DFT results

Compound	Space group	Case	Theory	Remark	Result	experiment
arsenious sulfide	P2<sub>1</sub>/m	-	r²SCAN+D3(BJ)	-	hole effective mass (harmonic mean over directions) 0.404 m_0; median of the optical transition energies 2.500 eV	-
Ag	Fm-3m	+1.5% biaxial strain in the (110) plane	SevenNet-0 (machine-learned potential)	-	mean atomic volume 18.3 Å3/atom	unstrained Ag (Fm-3m): volume 17.06 Å³/atom (diffraction)
Ge<sub>3</sub>S<sub>2</sub>Te<sub>4</sub>	P3m1	under an applied pressure of 4 GPa	HSE06	-	calculated bandgap energy 0.00 eV	-
BePb<sub>3</sub>S<sub>4</sub>	P-43m	-	PBEsol	without LO-TO splitting	ω<sub>max</sub>(Γ) 377 cm⁻¹	-
Ba<sub>2</sub>PrRuO<sub>6</sub>	P4/mmm	-	PBEsol	-	formation enthalpy -2.53 eV atom⁻¹	-
NiHf	R-3m	-	PBEsol	-	formation enthalpy -0.16 eV atom⁻¹	NiHf (Cmcm): formation enthalpy -96.7 kJ/mol (by direct synthesis calorimetry)
Zr<sub>4</sub>Ir<sub>4</sub>Si<sub>3</sub>Ge	Pm	[100] axis strained by -4.5%, remaining dimensions unchanged	HISS	doubtful: the cells may be in different spin or electronic states, so their differences needn't come from the stated change	electronic density of states near the Fermi level (within about 0.4 eV) 0.402 states/eV per atom; strain energy E<sub>s</sub> 42.18 meV atom⁻¹; longitudinal stress in uniaxial tension (+) or compression (−) -18.88 GPa	-
C<sub>18</sub>H<sub>10</sub>Cl<sub>2</sub>O<sub>2</sub>S<sub>2</sub>	P-1	-	LDA	-	calculated bandgap energy 1.26 eV	optical gap 2.08 eV (295 K, optical spectroscopy)
TiTaCo	Fmmm	+1.5% (010) biaxial strain	PBEsol	-	mean atomic volume 14.8 Å3/atom	-
AuIn<sub>2</sub>	Fm-3m	-1.5% (110) biaxial strain	HISS+SOC	-	electronic density of states near the Fermi level (within about 0.2 eV) 0.263 states/eV per atom; ⟨v<sub>F</sub>⟩ 13.60 10⁵ m/s; average in-plane normal stress (+ tensile, − compressive) -1.391 GPa	-
MoPt4Ni3	I4/mmm	-	GAM	-	electronic density of states near the Fermi level (within about 0.2 eV) 1.364 states/eV per atom	-
Pd3Al	I4/mmm	-	HSE06	-	electronic density of states near the Fermi level (within about 0.2 eV) 0.293 states/eV per atom; ⟨v<sub>F</sub>⟩ 8.428 10⁵ m/s	-
Fe<sub>2</sub>Co<sub>4</sub>AlSi	P4/nmm	-	SevenNet-l3i5 (machine-learned potential)	without LO-TO splitting	ω<sub>max</sub>(Γ) 314 cm⁻¹	-
CuPtNi<sub>2</sub>Al<sub>2</sub>	Amm2	-	r2SCAN	-	lattice constant a 3.608 angstrom; b-axis lattice constant 3.735 angstrom; cell parameter along the c axis 11.10 angstrom; density 9.547 g/cm³; mean nearest-neighbour (NN) spacing 2.526 angstrom	-
LuVAsO	Pmma	-	WC	-	net magnetization 0.00 Bohr magnetons per atom	-
Ba6FeCoC8	P-1	-	BEEF-vdW	-	electronic density of states near the Fermi level (within about 0.4 eV) 0.458 states/eV per atom; spin polarisation of the electronic states near the Fermi level -29.48 %; max. atomic spin moment m<sub>s</sub> 1.452 Bohr magnetons	-
BaAuZn	Cmcm	-	r2SCAN	-	mean atomic volume 27.9 Å3/atom	-
Na<sub>2</sub>Al<sub>2</sub>As<sub>3</sub>	P2<sub>1</sub>/c	+2.4% (010) biaxial strain	HSE06	-	calculated minimum direct band gap 1.890 eV; strain energy E<sub>s</sub> 6.034 meV atom⁻¹; average in-plane normal stress (+ tensile, − compressive) 1.660 GPa	-
iron monosilicide	P6/mmm	-	PBEsol	-	mean atomic volume 12.6 Å3/atom	-
La<sub>3</sub>Pd<sub>4</sub>Cu<sub>4</sub>	Immm	ε_[100] = +1%, uniaxial	r2SCAN	-	maximum distance from La to its first-shell neighbors 3.197 angstrom; mean transverse strain ε<sub>trans</sub> -0.391 %	-
Co<sub>4</sub>Ni<sub>3</sub>Al	P2/m	-	MACE-MPA-0 (machine-learned potential)	-	polycrystalline shear modulus in the Voigt-Reuss-Hill approximation 94.07 GPa; E<sub>VRH</sub> 242.2 GPa; ν<sub>VRH</sub> 0.287; longitudinal wave velocity of the polycrystalline aggregate 6.217 km s⁻¹; polycrystalline transverse sound velocity 3.397 km s⁻¹; θ<sub>D</sub>^el 504.5 K	-
Nb<sub>5</sub>VCoAu	Pmm2	-	r2SCAN	-	electronic density of states near the Fermi level (within about 0.2 eV) 1.182 states/eV per atom	-
Au<sub>4</sub>Ag<sub>2</sub>Li<sub>3</sub>	C2/m	-	PBEsol	-	formation enthalpy -0.34 eV atom⁻¹	-
WMoNi<sub>2</sub>	P4/mmm	in the WMoRu<sub>2</sub> lattice	PBEsol	-	θ<sub>D</sub>^el 349.2 K	-
monoclinic Y2O3	C2/m	at 10 GPa	HSE06	-	photon energy at which the absorption coefficient reaches 10 μm⁻¹ 6.640 eV; R(589 nm) 10.68 %; real part of the complex refractive index at 589 nm 1.971; extinction coefficient at 589 nm 0.000; real part of the complex refractive index at 193 nm 2.474; extinction coefficient at 193 nm 0.069	Y2O3 (B, C2/m) at ambient pressure: refractive index 1.97 (at 589 nm)
Mg<sub>3</sub>BeN<sub>2</sub>O	P4/mmm	-	PBEsol	without LO-TO splitting	ω<sub>max</sub>(Γ) 1282 cm⁻¹	-
YAlSi2	P-3m1	-	HISS	-	mean atomic volume 19.4 Å3/atom	-
CaPd<sub>4</sub>O<sub>8</sub>	R-3m	in the BaPd<sub>4</sub>O<sub>8</sub> lattice	PBEsol	-	electronic density of states near the Fermi level (within about 0.4 eV) 0.709 states/eV per atom	-
HgZn<sub>3</sub>Se<sub>4</sub>	I-42m	-	PBEsol	-	density 6.196 g/cm³; mean nearest-neighbour (NN) spacing 2.468 angstrom; lattice constant a 5.764 angstrom; cell parameter along the c axis 11.50 angstrom; average Hg-site bond length (4 nearest neighbors) 2.640 angstrom	-
Nb<sub>2</sub>CoAl<sub>4</sub>	Cm	non-spin-polarized	HSE06	-	electronic density of states near the Fermi level (within about 0.4 eV) 0.387 states/eV per atom	-
Cu<sub>2</sub>NbVO<sub>6</sub>	R3	ε_[0001] = -1.5%, uniaxial	r2SCAN	doubtful	hole effective mass (harmonic mean over directions) 3.278 m_0	-
WCrO<sub>6</sub>	P4/nmm	under an applied pressure of 10 GPa	revTPSS	-	electronic density of states near the Fermi level (within about 0.4 eV) 0.133 states/eV per atom	-